Q: What does DFT-PBEsol give for CoPt2RuSi4 [Pm] (at 4.5 GPa)?
A: The total magnetic moment per atom is 0.00 Bohr magnetons per atom.

Task: estimate the DFT-PBEsol result for CuPt-ordered InGaP2 [R3m] (at 3 GPa).
Answer: volume strain ε$_{V}$ -3.689 %

Q: What does DFT-PBE give for Zn3Sb2 [Pn-3m] (remark: doubtful)?
A: The mean density of states in a window of roughly ±0.2 eV centred on E$_{F}$ is 0.213 states/eV per atom.

Task: estimate the DFT-PBE result for TiPdSi$_{2}$ [#11] (under biaxial strain of +1.6% in the (100) plane, other dimensions fixed).
Answer: mean density of states in a window of roughly ±0.2 eV centred on E$_{F}$ 0.357 states/eV per atom, strain energy 6.509 meV atom⁻¹ and mean in-plane stress σ$_{∥}$ (positive = tensile) 4.314 GPa

Task: estimate the PBE+rVV10L+U result for ordered W$_{0.5}$Mo$_{0.5}$O$_{3}$ [#25] (ε_[001] = +0.75%, uniaxial) (remark: doubtful).
Answer: hole eff. mass (directional harmonic avg.) 1.681 m0

Task: estimate the DFT-r2SCAN result for Sr$_{2}$FeBiO$_{6}$ [#225] (remark: not the ground state; doubtful).
Answer: mean density of states in a window of roughly ±0.2 eV centred on E$_{F}$ 0.128 states/eV per atom and spin polarization near the Fermi level 36.77 %

In the lab, GaAs (P63mc) shows a highest zone-centre phonon of 267 cm⁻¹ (nanostructure, Raman scattering at room temperature).
Q: What does DFT-PBEsol give for 2H-GaAs (remark: without LO-TO splitting)?
A: The highest-frequency Γ mode without LO–TO splitting is 263 cm⁻¹.

Q: What does DFT-PBEsol give for RhCo$_{7}$ [#12] (ε_[001] = +1%, uniaxial)?
A: The cell parameter a is 8.647 angstrom, the unit-cell edge length b is 4.965 angstrom, the length of lattice vector c is 4.346 angstrom, the crystallographic density D$_{x}$ is 9.771 g cm⁻³, the mean NN distance is 2.448 angstrom and the smallest first-neighbour distance of cobalt is 2.411 angstrom.

Q: What does PET-OMAD-S (machine-learned potential) give for Be2Hf2AlSb [P-6m2]?
A: The formation energy is -0.22 eV per atom.

Task: estimate the DFT-PBEsol result for BaSrTi2O6 [P4mm] (+1.6% uniaxial strain along [110]).
Answer: average electron effective mass 0.58 m0

Task: estimate the DFT-PBE result for GaAl$_{3}$PSbAs$_{2}$ [#38].
Answer: theoretical lowest direct bandgap 0.663 eV

Q: What does DFT-PBEsol give for Ge2SiN4 [Cc] (-0.75% biaxial strain in the (001) plane) (remark: doubtful)?
A: The strain energy is 1.802 meV atom⁻¹.

In experiments on LaCr4Cu3O12 (Im-3), the ordered moment is 1.6 μB (for Cr, 5 K, neutron powder diffraction).
Task: estimate the DFT-r2SCAN result for LaCr4Cu3O12 [Immm].
Answer: maximum site-projected spin moment 2.650 μB

Task: estimate the PBE+D3(BJ) result for ordered In$_{0.75}$Ga$_{0.25}$Se [#8].
Answer: bulk modulus K 28 GPa

Q: What does DFT-r2SCAN give for a two-dimensional structure of PbBr$_{2}$?
A: The VBM depth below vacuum is 7.27 eV.

Task: estimate the SCAN result for Ti$_{6}$VSiC$_{4}$ [#187].
Answer: mean density of states in a window of roughly ±0.4 eV centred on E$_{F}$ 0.430 states/eV per atom, spin polarization near the Fermi level 17.32 % and maximum site-projected spin moment 1.430 μB

Task: estimate the DFT-PBEsol result for NbTi$_{2}$W$_{3}$N$_{6}$ [#156] (at 10 gigapascals).
Answer: average volume per atom 9.6 Å3/atom

Task: estimate the MACE-MPA-0 (machine-learned potential) result for SiO$_{2}$ [#33] (ε_[001] = -0.8%, uniaxial).
Answer: lowest optical-branch frequency at the BZ center (negative for an imaginary mode) 98.02 cm⁻¹

Q: What does GW (G0W0 from PBEsol) give for antifluorite Li$_{2}$Se?
A: The theoretical lowest direct bandgap is 4.935 eV.

Task: estimate the DFT-PBEsol result for GeMgO$_{2}$ [#11].
Answer: average volume per atom 13.4 Å3/atom

Q: What does DFT-r2SCAN give for ordered Hf$_{0.6}$Ti$_{0.4}$N [#12] ((100) in-plane biaxial strain of +0.75%)?
A: The mean density of states in a window of roughly ±0.2 eV centred on E$_{F}$ is 0.386 states/eV per atom.

Q: What does DFT-PBE give for MnFeCoNi$_{5}$ [#25] ((001) in-plane biaxial strain of +3.6%)?
A: The mean density of states in a window of roughly ±0.2 eV centred on E$_{F}$ is 0.750 states/eV per atom, the spin polarization near the Fermi level is -26.08 % and the maximum site-projected spin moment is 3.099 μB.

Q: What does DFT-PBE give for Ag$_{5}$CuGe$_{2}$ [#25]?
A: The mean density of states in a window of roughly ±0.2 eV centred on E$_{F}$ is 0.263 states/eV per atom.

Task: estimate the DFT-PBEsol result for Ta4WNbC6 [P3m1].
Answer: mean density of states in a window of roughly ±0.4 eV centred on E$_{F}$ 0.354 states/eV per atom

Q: What does DFT-r2SCAN give for 3C-SiC [F-43m]?
A: The E − E(Cm) is -713.1 meV atom⁻¹.

Q: What does rev-vdW-DF2 give for CrNbS$_{2}$Se$_{2}$ [#156] (keeping the CrVS$_{2}$Se$_{2}$ lattice) (remark: doubtful)?
A: The mean NN distance is 2.413 angstrom and the average distance from the Nb site to its 6 nearest neighbors is 2.501 angstrom.

Q: What does rev-vdW-DF2 give for GeTa$_{4}$C$_{4}$Sn [#156]?
A: The mean density of states in a window of roughly ±0.2 eV centred on E$_{F}$ is 0.298 states/eV per atom.

Q: What does DFT-PBE give for RbAgGeF$_{6}$ [#156] (ε_[0001] = +0.8%, uniaxial)?
A: The average volume per atom is 17.2 Å3/atom.

Q: What does optB88-vdW give for TiNi2Zn [Pmmm] (remark: without LO-TO splitting)?
A: The highest-frequency Γ mode without LO–TO splitting is 298 cm⁻¹.

Q: What does WC give for BaSrRu$_{2}$O$_{6}$ [#44] ((001) in-plane biaxial strain of -2%)?
A: The total magnetic moment per atom is 0.30 Bohr magnetons per atom.

Task: estimate the SevenNet-l3i5 (machine-learned potential) result for Ni$_{3}$Cu$_{3}$InBi [#6] (under biaxial strain of +1% in the (001) plane, other dimensions fixed) (remark: doubtful: it relaxed to a cell whose proportions differ from the given one's by over 8%).
Answer: strain energy 2.169 meV atom⁻¹ and mean in-plane stress σ$_{∥}$ (positive = tensile) 2.325 GPa

Q: What does MACE-MPA-0 (machine-learned potential) give for cubic perovskite BaHfS$_{3}$?
A: The average volume per atom is 24.9 Å3/atom.